Computed values

[PET-OMat-S (machine-learned potential)] intermetallic RhCu5 in No. 38: lowest zone-center optical phonon frequency (negative if imaginary) = 78.35 cm^-1
[r²SCAN+rVV10+SOC] gallium oxide bromide in No. 59: hole eff. mass (directional harmonic avg.) = 1.256 mₑ
[DFT-PBEsol] Ga4NP3 in No. 156, +2% [1-100] uniaxial strain: energy difference ΔE with respect to the unstrained lattice = 2.572 meV per atom, uniaxial normal stress (compression negative) = 2.347 GPa
[MACE-MPA-0 (machine-learned potential)] Hg3Al2Se6 in R3 (remark: without LO-TO splitting): ω_max(Γ) = 339 cm^-1
[DFT-r2SCAN] lutetium zinc germanide (LuZnGe) in No. 194 (remark: doubtful: it relaxed to a cell whose proportions differ from the given one's by over 8%): bulk modulus B0 = 90 GPa
[rev-vdW-DF2] ordered W0.25Mo0.75S0.5Se1.5 in No. 156: volume per atom = 19.8 Å³ per atom
[DFT-PBEsol] ordered AgAl0.25Ga0.75Te2 in No. 5: hole eff. mass (directional harmonic avg.) = 0.117 mₑ
[PET-OMat-S (machine-learned potential)] HfNbSi2C4 in No. 156: E_f = -0.02 eV per atom
[DFT-r2SCAN] GaAlN2 in Cm, -2.4% biaxial strain in the (001) plane: volume per atom = 10.6 Å³ per atom
[PET-MAD-S 1.6 (machine-learned potential)] SnGeSe in No. 129 (remark: without LO-TO splitting): ω_max(Γ) = 141 cm^-1
[PBEsol+SOC] intermetallic WIrCo2 in No. 63: total magnetic moment per atom = 0.13 μB/atom
[r²SCAN+D3(BJ)] ordered Hf0.5Zr0.5TiCN in No. 12 (remark: doubtful: it includes the strain energy of another functional's geometry): E_f = -1.51 eV per atom
[OFR2] zinc-blende Si0.5Ge0.5 in No. 216, -1% [001] uniaxial strain: hole eff. mass (directional harmonic avg.) = 0.176 mₑ, energy difference ΔE with respect to the unstrained lattice = 1.076 meV per atom, uniaxial normal stress (compression negative) = -1.141 GPa
[DFT-HSE06] CsK2Au3C6 in C2/m: calculated energy band gap = 3.05 eV
[PET-OMat-S (machine-learned potential)] Ba2Au2Te2Se in No. 12: arithmetic mean of the Voigt and Reuss shear moduli = 6.82 GPa, E_Hill = 18.89 GPa, Poisson's ratio νH in the Hill approximation = 0.386, longitudinal sound speed in the polycrystalline material = 2.362 km s⁻¹, transverse acoustic velocity vT in polycrystalline form = 1.020 km s⁻¹, Debye temperature derived from elastic moduli = 103.6 K
[DFT-HSE06] sodium lanthanum titanate in No. 123, lattice parameters set to NaLaZr2O6 values: calculated energy band gap = 2.85 eV
[r²SCAN+rVV10] W2RuCo5 in Amm2 (remark: doubtful: it includes the strain energy of another functional's geometry): E_f = 0.10 eV per atom
[DD-r²SCANH] 3R-moly disulfide in No. 160: calculated Eg^dir = 2.300 eV
[HSE12s] ordered HfSSe0.5Te0.5 in No. 6: calculated Eg^dir = 0.579 eV
[DFT (LDA)] cobalt metal in No. 225, -2% [001] uniaxial strain: total magnetic moment per atom = 1.49 μB/atom; vs experiment: unstrained Co (fcc, Fm-3m): saturation moment per atom = 1.7 μB (bulk phase value)
[HSE06+D3] C8H2Cl4O4 in No. 12, under 4.5 GPa: unit-cell edge length a = 7.842 Å, b lattice parameter = 10.75 Å, length of lattice vector c = 5.133 Å, density = 2.333 g/cm³, average nearest-neighbor distance = 1.333 Å, shortest Cl–X distance (X in the first shell) = 1.688 Å
[DFT (LDA)] ordered In2.5Ga0.5N2Sb in No. 25: density of electronic states g(E) within roughly 0.4 eV on either side of the Fermi level = 0.162 states/eV per atom
[DFT-PBEsol] silver iron titanium selenide (Ag2Fe2TiSe6) in No. 162: density of electronic states g(E) within roughly 0.4 eV on either side of the Fermi level = 0.599 states/eV per atom, near-EF spin polarization = -47.23 %, maximum spin magnetic moment on a single atom = 0.781 μB
[MACE-MPA-0 (machine-learned potential)] GeAs2Te4 in No. 160, ordered, space group R3m, 30% unlike pairs (remark: doubtful: it includes the strain energy of another functional's geometry): energy relative to the R-3m ordering with 40% unlike pairs = 1.659 meV per atom
[DFT-r2SCAN] strontium titanium trioxide in No. 38: volume per atom = 12.0 Å³ per atom; vs experiment: SrTiO3 (Pm-3m): volume = 11.91 Å³/atom (diffraction)
[optB88-vdW] PtSSe in No. 24, lattice parameters set to SnSSe values (remark: doubtful: it relaxed to a cell whose proportions differ from the given one's by over 8%): density of electronic states g(E) within roughly 0.2 eV on either side of the Fermi level = 0.986 states/eV per atom
[DFT (LDA)] ScRu2As2 in I4/mmm: density of electronic states g(E) within roughly 0.2 eV on either side of the Fermi level = 0.472 states/eV per atom
[DFT-PBEsol] D022 VPt3 in No. 139, -1% [001] uniaxial strain: density of electronic states g(E) within roughly 0.2 eV on either side of the Fermi level = 0.945 states/eV per atom, average band velocity magnitude at EF = 3.020 10⁵ m/s, near-EF spin polarization = 24.70 %, maximum spin magnetic moment on a single atom = 0.428 μB, energy difference ΔE with respect to the unstrained lattice = 1.072 meV per atom, uniaxial normal stress (compression negative) = -2.145 GPa; vs experiment: unstrained VPt3 (phase not stated): ordered moment = 1 μB (for V, 1.7 K, atomically ordered)
[PET-MAD-S 1.6 (machine-learned potential)] scandium palladium silicide (ScPd6Si2) in No. 189: single-crystal elastic constant C44 = 63.24 GPa, Poisson's ratio νH in the Hill approximation = 0.391, longitudinal sound speed in the polycrystalline material = 4.669 km s⁻¹, transverse acoustic velocity vT in polycrystalline form = 1.973 km s⁻¹, Debye temperature derived from elastic moduli = 269.6 K
[DFT-PBEsol] indium zinc telluride (In2ZnTe2) in No. 11: volume per atom = 27.8 Å³ per atom
[DFT-r2SCAN] Co3Si in Pmmn: volume per atom = 10.5 Å³ per atom
[N12] intermetallic FeCo2Pt4Ni in No. 10, (100) biaxial strain, ε = -1%: total magnetic moment per atom = 1.04 μB/atom